Computed values

With WC, we obtain for Mn2LuSi2 in I4/mmm a magnetic moment of 0.7 μB per atom.
With DFT (PBEsol), we obtain for MgCd2ZnO4 in Pm a lattice constant a of 5.271 Å, a lattice constant b of 3.405 Å, a lattice constant c of 6.123 Å, a density of 5.719 g/cm³, a mean distance to the nearest neighbour of 2.021 Å and a β of the conventional cell of 90.05 °.
Calculations on an atomically thin sheet of Sn2SSe with AM05 yield a hole mass (harmonic mean over directions) of 0.339 m_e.
With Tersoff (force field), we obtain for SiGe in Imm2 ((001) in-plane biaxial strain of -1%) (remark: without LO-TO splitting) a highest zone-center phonon of 519 cm⁻¹. Experimentally, Si0.5Ge0.5 (diamond-type random alloy, Fd-3m) has a highest zone-centre phonon of 490 cm⁻¹ (film, 300 K, Raman scattering).